Calculated properties

Ga3AlN4 (Amm2) | DFT (PBE) | direction-averaged hole mass mh (harmonic mean) 0.488 m0
c-Si | DFT-LDA | compression modulus 93 GPa; vs experimental value: bulk modulus 97.8 GPa (single crystal, 293 K, from single-crystal elastic constants)
HgZnSe2 (P3m1), +2% biaxial strain in the (0001) plane | r2SCAN meta-GGA | E_strained − E_unstrained 5.732 meV per atom | average in-plane stress (σxx + σyy)/2 (tensile > 0) 1.781 GPa
CdMn2ZnTe4 (Pm) | MACE-MPA-0 (machine-learned potential) | GH 13.07 GPa | Young's modulus (Voigt–Reuss–Hill average) 35.19 GPa
Ag2AlGaSe4 (Aem2) | DFT (PBE) | cell volume per atom 25.8 Å3/atom
Al4Se3S (P3m1), -1.5% biaxial strain in the (0001) plane | PET-OMAD-S+D3(BJ) (machine-learned potential) | cell volume per atom 22.0 Å3/atom
Hf3TiSe8 (C2/m) | DFT (PBE) | calculated VBM–CBM gap 0.00 eV
GeSi2P4 (P21/m) | DFT (PBEsol) | lattice parameter a 9.636 Å | b 3.715 Å | lattice constant c 9.826 Å | D_calc 2.736 g/cm3 | average nearest-neighbor distance 2.263 Å | lattice angle β of the conventional cell 119.3 °
HfWO5 (I4mm) | DFT (PBEsol) (remark: doubtful: it includes the strain energy of another functional's geometry) | formation energy -2.68 eV per atom
Cd2ZnS2Se (Imm2) | DFT (PBEsol) | lattice parameter a 4.069 Å | b 12.16 Å | lattice constant c 5.796 Å | D_calc 5.019 g/cm3 | average nearest-neighbor distance 2.410 Å
Ga2SeS (P-6m2) | HSEsol | calculated lowest direct band-gap energy E_dir 1.898 eV
beta-Ga2Se3 | PET-OMAD-S (machine-learned potential) | cell volume per atom 24.3 Å3/atom; vs experimental value: volume 24.56 Å³/atom (diffraction)
HfWN2 (P-6m2) | optB88-vdW | density of states N(E) averaged over approximately EF ± 0.2 eV 0.259 states/eV per atom | mean Fermi speed 2.745 10⁵ m/s
Ta2Nb3TiC6 (Pm), uniaxial [010] strain of -3.6% | r2SCAN meta-GGA | density of states N(E) averaged over approximately EF ± 0.4 eV 0.323 states/eV per atom | E_strained − E_unstrained 25.43 meV per atom | longitudinal stress in uniaxial tension (+) or compression (−) -20.21 GPa
MoAg (P4/mmm), +2.4% (001) biaxial strain, out-of-plane dimension fixed | DFT (PBEsol) | average nearest-neighbor distance 2.706 Å | shortest Mo–neighbor distance in the first coordination shell 2.706 Å | longest center-to-vertex distance in the Mo coordination polyhedron 2.953 Å
Rb2SnF6 (P-3m1) | DFT (PBE) | D_calc 4.087 g/cm3 | average nearest-neighbor distance 2.232 Å | lattice parameter a 6.186 Å | lattice constant c 4.949 Å | ⟨d⟩ from the Rb site to its 12 NNs 3.118 Å